Simulation summary

compound, space group, case, method, remark, calculated E_gap [eV], experiment
Rh3Ni, "Pm-3m, No. 221", -, HSE, -, 0.00, -
Na2MoCl5F, Cm, -, HSE, -, 1.40, -
CoPt5(100), "Cmmm, No. 65", 7.7 Å slab, HSE03, -, 0.00, -
Ba2Pt2Ga3Pb, "P1, No. 1", -, N12, -, 0.00, -
LaAlWO6(11-20), "P312, No. 149", 10.1 Å slab, HSE, -, 4.38, -
Sc2SbS, R-3m, "(11-20) surface, 9.5 Å film", r2SCAN+rVV10+SOC, -, 0.00, -
CaMg2Cu4, "I4/mcm, No. 140", -, r²SCAN, -, 0.00, -
LaLuO3(11-20), "P3m1, No. 156", 5.6 Å slab, HSE06@PBE, -, 4.04, "bulk LaLuO3 (perovskite, Pnma): optical gap = 5.6 eV"
Ni3Pd3InSn, "Pm, No. 6", -, OFR2, -, 0.00, -
NaAg2Cl3(100), "I4/mmm, No. 139", 7.8 Å slab, HISS, -, 3.86, -
LaCoPO, -, "(100) film, about 10 Å thick, with Nd for the outermost La", GGA-PBEsol, -, 0.00, -
MgMnTe2, "P-4m2, No. 115", -, GW (G₀W₀@r2SCAN), not the ground state, 2.70, -
MgHfPtPd(110), "F-43m, No. 216", 11.4 Å slab, HISS, -, 0.00, -
Cd4ZnSeTe4, "R3m, No. 160", -, HSE, -, 1.27, -
MoRu2Ni, -, "(100) film, ~8 Å thick ({11-20} of the parent hexagonal lattice), outermost Ni replaced by Pt", HSE, -, 0.00, -
InSbSe3, "Cmc2_1, No. 36", "sheet, thickness 1 layer", GW (G₀W₀@PBEsol), -, 1.02, bulk InSbSe3 (Pnma): band gap = 0.92 eV (optical measurement)